GW (G0W0@HSE06) predicts that ordered AlAs0.25Sb0.75 (I-42m) has a theoretical smallest direct gap of 1.859 eV.
LDA predicts that RuMn (P4/mmm) has a net moment of 0.00 μB per atom.
sX-LDA gives Y2Se3 (P-3m1) a theoretical smallest direct gap of 2.019 eV, a shear modulus (Hill average) of 14.99 GPa, a Young's modulus (Hill average) of 41.84 GPa, an elastic constant C11 of 88.34 GPa, an elastic constant C12 of 61.39 GPa and an elastic constant C13 of 57.53 GPa.
r2SCAN gives BeAg2SiTe3S (P1) (remark: doubtful) a mean electron mass of 0.34 electron masses.
r2SCAN gives Sr2CN2F2 (P-3m1) an energy of formation of -2.42 eV per atom.
r2SCAN gives Zn4TeSSe2 (Pm) (Pm order with 46% unlike pairs) an energy relative to the Pm order with 62% unlike pairs of -4.790 meV/atom.
PBEsol predicts that RhSn2 (I4/mcm) (ε_biax = +2% in the (001) plane) (remark: doubtful) has an energy relative to the unstrained cell of 10.27 meV/atom.
HSE06+D3(BJ) predicts that C17H10FN3O2 (P-1) (at 3 GPa) (remark: doubtful: the cell isn't fully relaxed) has a theoretical smallest direct gap of 3.077 eV.
vdW-DF predicts that Ti3CoPt2Si3 (P3m1) has a density of states within about 0.2 eV of the Fermi level of 0.534 states/eV per atom.
r2SCAN gives PuTe (Pm-3m) a volume of 27.9 Å³ per atom. When PuTe (Fm-3m) is measured, the volume is 29.55 Å³/atom (diffraction).
WC predicts that Cu4CoSi2S7 (C2) (remark: not the ground state) has a largest spin moment on one atom of 2.216 μB.
MACE-MPA-0 (machine-learned potential) gives Sc3Sb2Te (P-3m1) (at the lattice parameters of Y3Sb2Te) a bulk modulus of 30 GPa.
GLLB-SC gives ZrSnS2Se2 (P3m1) (ε_biax = -2.4% in the (0001) plane) a mean electron mass of 0.43 electron masses.
rVV10 gives CH6F6N3Bi (R-3m) a lowest optical phonon at the zone centre (negative if imaginary) of 36.95 cm⁻¹.
r2SCAN gives La2CoAg (P2_1/m) (under uniaxial strain of +1.5% in the [010] direction, other dimensions fixed) a mean distance to the nearest neighbour of 2.730 Å, a shortest distance from La to its first shell of neighbours of 2.564 Å and a longest distance from La to its first shell of neighbours of 3.007 Å.
r2SCAN+D4 gives C3H6N8 (P-1) (remark: doubtful) a mean electron mass of 4.13 electron masses.
WC gives Y6PdIn2 (P-62m) a density of states within about 0.2 eV of the Fermi level of 1.538 states/eV per atom.
LDA predicts that Pt4NiCd (P4/mmm) has an elastic constant C33 of 312.5 GPa, an elastic constant C44 of 94.64 GPa, a largest spin moment on one atom of 0.668 μB, an orbital moment of the most magnetic element of 0.002 μB, a Poisson's ratio (Hill average) of 0.357 and a longitudinal speed of sound in a polycrystal of 4.419 km/s.
r2SCAN predicts that IrSbP (P21/c) (+1.6% biaxial strain in the (001) plane, other dimensions held) (remark: doubtful) has a hole mass (harmonic mean over directions) of 0.297 m_e.
PBEsol gives AuAg (P2_1/m) a shortest distance from Au to another atom of 2.835 Å.
r2SCAN predicts that Ba2CdS3 (Pnma) has a volume of 28.4 Å³ per atom. Measurements on it find a volume of 27.77 Å³/atom (diffraction).
PBE predicts that Mn2RhCoAs2 (Pm) has a largest spin moment on one atom of 3.420 μB.
r2SCAN gives CoPdNi (Imm2) a volume of 12.3 Å³ per atom.
PBEsol predicts that RbCaVI2Cl4 (C2) (spins alternating (001) planes) has a density of 3.182 g/cm³ and a mean distance to the nearest neighbour of 2.588 Å.